Computed values

## Ti5MoCo4 in P4/mmm
r²SCAN results
lattice constant a: 3.031 Å
lattice constant c: 14.66 Å
density: 7.038 g/cm³
mean distance to the nearest neighbour: 2.578 Å
shortest distance from Ti to its first shell of neighbours: 2.535 Å
longest distance from Ti to its first shell of neighbours: 3.138 Å

## silver(I) dicyanamide in Pnma, +2.4% (100) biaxial strain
r²SCAN results
lattice constant a: 15.88 Å
lattice constant b: 3.587 Å
lattice constant c: 6.348 Å
density: 3.195 g/cm³
mean distance to the nearest neighbour: 1.338 Å
shortest distance from N to its first shell of neighbours: 1.170 Å
experimental value: AgC2N3 (Pnma): a = 16.133, b = 3.612, c = 5.983 Å (diffraction, on the paper's own axes)

## Lu3ScGe4 in Cm, +2% biaxial strain in the (010) plane
r²SCAN results
lattice constant a: 8.403 Å
lattice constant b: 7.604 Å
lattice constant c: 5.684 Å
density: 8.466 g/cm³
mean distance to the nearest neighbour: 2.768 Å
shortest distance from Ge to its first shell of neighbours: 2.654 Å

## MoPtPdSi₃ in P4mm, pressurized to 20 GPa
r²SCAN results
lattice constant a: 3.031 Å
lattice constant c: 8.421 Å
density: 10.34 g/cm³
mean distance to the nearest neighbour: 2.524 Å
mean distance from the Mo site to its 8 nearest neighbours: 2.513 Å

## rhombohedral S in R-3, +2.25% biaxial strain in the (0001) plane
HSE06+D3 results
lattice constant a: 11.17 Å
lattice constant c: 4.478 Å
density: 1.982 g/cm³
mean distance to the nearest neighbour: 2.045 Å
shortest distance from S to its first shell of neighbours: 2.045 Å
longest distance from S to its first shell of neighbours: 2.045 Å
experimental value: unstrained S (epsilon rhombohedral (S6 rings), R-3): density = 2.14 g/cm³; unstrained S (rhombohedral, S6 rings, R-3): a = 10.818, c = 4.28 Å (298 K, X-ray diffraction)

## CaSb in P63/mmc
r²SCAN results
lattice constant a: 4.791 Å

## MnFeB₈ in P2/m
r²SCAN results
lattice constant a: 4.552 Å
lattice constant b: 2.974 Å
lattice constant c: 5.284 Å
density: 4.579 g/cm³
mean distance to the nearest neighbour: 1.760 Å
β of the conventional cell: 90.07 °

## A15 Mo3Al in Pm-3n, +2.25% biaxial strain in the (111) plane
r²SCAN results
lattice constant a: 4.995 Å
density: 8.399 g/cm³
mean distance to the nearest neighbour: 2.565 Å
shortest distance from Mo to its first shell of neighbours: 2.498 Å
longest distance from Mo to its first shell of neighbours: 3.112 Å
strain normal to the (111) plane: -1.843 %
experimental value: unstrained Mo3Al (A15, Pm-3n): a = 4.95 Å; unstrained Mo3Al (Pm-3n): density = 8.2 g/cm³

## Ba2ScTaO6 in P4/mmm, -1.5% uniaxial strain along [001]
GGA-PBEsol results
lattice constant a: 4.097 Å
lattice constant c: 8.154 Å
density: 7.237 g/cm³
mean distance to the nearest neighbour: 2.158 Å
shortest distance from O to its first shell of neighbours: 1.934 Å
longest distance from O to its first shell of neighbours: 2.143 Å

## MgCu2-type lanthanum dialuminide
r²SCAN results
lattice constant a: 8.131 Å
density: 4.766 g/cm³
mean distance to the nearest neighbour: 3.040 Å
experimental value: a = 8.148 Å (X-ray diffraction), density = 4.74 g/cm³ (X-ray density)

## SnPbSeTe in P4/nmm, +0.75% biaxial strain in the (001) plane
rev-vdW-DF2 results
lattice constant a: 4.459 Å
lattice constant c: 12.55 Å
density: 7.084 g/cm³
mean distance to the nearest neighbour: 3.047 Å
shortest distance from Pb to its first shell of neighbours: 3.125 Å
longest distance from Pb to its first shell of neighbours: 3.203 Å

## RhPd₄Zn₅ in P4/mmm, uniaxially strained by +1% along [001]
r²SCAN results
lattice constant a: 3.042 Å
lattice constant c: 14.99 Å
density: 10.24 g/cm³
mean distance to the nearest neighbour: 2.608 Å
shortest distance from Rh to its first shell of neighbours: 2.584 Å
longest distance from Rh to its first shell of neighbours: 2.584 Å